How well do first-principles methods describe NaBaBi (P-62m)?

Lattice constant a. Measurements give 8.591 Å (diffraction). Calculations give 8.56 Å with PBEsol.

Lattice constant c. In the lab it is 5.091 Å (diffraction). Calculations give 5.102 Å with PBEsol.

Volume. Experiment gives 36.16 Å³/atom (diffraction). Calculations give 37.1 Å³/atom with HSE06, 35.97 Å³/atom with PBEsol, 36.46 Å³/atom with r2SCAN+rVV10, 37.2 Å³/atom with r2SCAN, 36.12 Å³/atom with PET-OMat-S+D3(BJ) (machine-learned potential), 35.87 Å³/atom with HSEsol, 37.81 Å³/atom with SevenNet-l3i5 (machine-learned potential), 37.66 Å³/atom with PBE and 38.33 Å³/atom with SevenNet-0 (machine-learned potential).